* Na2TeO3 (space group Pma2): HSE06@PBE calculated E_gap 3.7 eV
* ordered Sn0.5Ge0.5O2 (space group Cmmm), neutral F in an interstitial position, supercell size: 24 atoms, reference: pure elements: SevenNet-l3i5 (machine-learned potential) formation energy 1.3 eV
* ThB6 (space group Pm-3m), neutral H in an interstitial position, 28-atom simulation cell: r²SCAN electronic DOS in a window of about ±0.4 eV centered on the Fermi energy 0.208 states/eV per atom
* rocksalt ZrC (space group Fm-3m), C-site O, substituted fraction x = 1/16: PBE electronic DOS in a window of about ±0.4 eV centered on the Fermi energy 0.188 states/eV per atom
* (1 0 0)-oriented ordered CoGe0.5Si0.5 surface (space group P21), thickness t = 8.9 Å: WC surface energy γ 1.8 J m-2
* β-Sn3N4 (space group P63/m), (0001) surface, 8.6 Å film: HSEsol calculated smallest valence-to-conduction band gap at the same k-point 0.952 eV; vs experimental value: bulk Sn3N4 (γ, spinel, Fd-3m): band gap = 1.55 eV
* (1 1 0)-oriented rutile-type SiO2 surface, thickness t = 5.9 Å: HSE06@PBE calculated E_gap 6.2 eV; vs experimental value: bulk SiO2 (P42/mnm): optical gap = 8.75 eV (single crystal, 290 K, optical absorption threshold)
* ordered Hf0.5Zr0.5N (space group P-1), neutral N monovacancy (next to 2 Hf and 4 Zr), supercell size: 32 atoms, reference: pure elements: r²SCAN (remark: doubtful: it includes the strain energy of another functional's geometry) formation energy 3.4 eV